compound	space group	case	functional	remark	result	measured
rhombohedral RuBaF6	R-3m, no. 166	-	optPBE-vdW	doubtful: the gap is so narrow that the bands may be crossed or inverted	calculated band gap Eg 0.06 eV	-
orthorhombic Co5AlTa2	C222, no. 21	ε_[100] = +1.2%, uniaxial	OFR2	-	magnetization M 0.32 μB/atom	-
tetragonal GaAuNi2	P4/mmm, no. 123	-	LDA	-	lowest optical phonon frequency at Γ (imaginary shown as negative) 103.0 cm^-1	-
AgCuSb	F-43m	-	LDA	-	bulk modulus B 103 GPa	-
Rb2HfCl2I4	C2/m	-	MS1	-	calculated minimum direct band gap 2.751 eV	-
cristobalite-type boron arsenate	-	(110) in-plane biaxial strain of +2.4%	HSE06	-	cell volume per atom 12.1 Å3/atom	unstrained BAsO4 (I-4): volume = 11.26 Å³/atom (diffraction)
tetragonal AlMoSb	I4mm, no. 107	-	vdW-DF	-	calculated band gap Eg 0.00 eV	-
hexagonal TaHfCS	P-6m2, no. 187	-	PET-MAD-S 1.6 (machine-learned potential)	-	modulus of rigidity (Hill average) 115.0 GPa; VRH Young's modulus 285.3 GPa; c11 317.6 GPa; c12 93.91 GPa; c13 127.0 GPa; c33 317.6 GPa	-
orthorhombic tantalum(V) oxide	Cmmm, no. 65	-	r2SCAN	-	calculated minimum direct band gap 3.321 eV	Ta2O5 (Amm2): band gap = 4.0 eV (powder, diffuse reflectance)
orthorhombic PtRb2Se2	Immm, no. 71	(100) in-plane biaxial strain of +3.6%	SOGGA	-	cell volume per atom 30.1 Å3/atom	-
tetragonal ordered Ga0.5Al0.5N	P4/mmm, no. 123	ε_[100] = -3%, uniaxial	PET-MAD-S 1.6+D3(BJ) (machine-learned potential)	-	E_strained − E_unstrained 12.94 meV/atom; tension-positive uniaxial stress -16.38 GPa	-
cubic Rb2CsAs	Fm-3m, no. 225	-	HSE06	-	calculated minimum direct band gap 1.353 eV	-
orthorhombic vanadium monoboride	Pnma, no. 62	fixed MnB cell	PBEsol	-	mean density of states in a window of roughly ±0.2 eV centred on EF 0.225 states/eV per atom	-
tetragonal SnCdCuAgS4	I-4, no. 82	-	PET-MAD-S 1.6+D3(BJ) (machine-learned potential)	-	bulk modulus B 64 GPa	-
2H-metallic silver	-	(11-20) in-plane biaxial strain of -1%	PET-OMat-S (machine-learned potential)	without LO-TO splitting	highest phonon wavenumber at q = 0 (without LO–TO splitting) 165 cm^-1	-
trigonal VTiBr6	P-31m, no. 162	-	rVV10	-	formation energy from the elements -1.37 eV per atom	-
WZ indium monoarsenide	-	ε_[0001] = -0.8%, uniaxial	SCAN0	-	calculated minimum direct band gap 1.378 eV	InAs (wurtzite, P63mc): band gap = 0.44 eV (nanostructure, 300 K, polarized photocurrent spectroscopy)
InAsS	P21/m	+2.4% uniaxial strain along [100]	HSE06	-	cell volume per atom 23.3 Å3/atom	-
hexagonal Al3GaSc3Ge2	P-62m, no. 189	-	r2SCAN	-	mean density of states in a window of roughly ±0.2 eV centred on EF 0.402 states/eV per atom	-
orthorhombic Sn2InPtBa	Imm2, no. 44	-	vdW-DF3-opt1	-	mean density of states in a window of roughly ±0.2 eV centred on EF 0.416 states/eV per atom	-
chalcopyrite Ga0.5Al0.5P	-	-	GFN1-xTB (tight binding)	-	cell volume per atom 21.9 Å3/atom	-
cubic MoNaCs2F6	Fm-3m, no. 225	-	CHGNet 0.3.0 (machine-learned potential)	-	lowest optical phonon frequency at Γ (imaginary shown as negative) 59.42 cm^-1	-
hexagonal barium monotelluride	P63/mmc, no. 194	pressurized to 1.5 GPa	PBEsol	-	static k value 12.8	-
tetragonal Cu6ScY	P4/mmm, no. 123	-	PBEsol	-	formation energy from the elements -0.10 eV per atom	-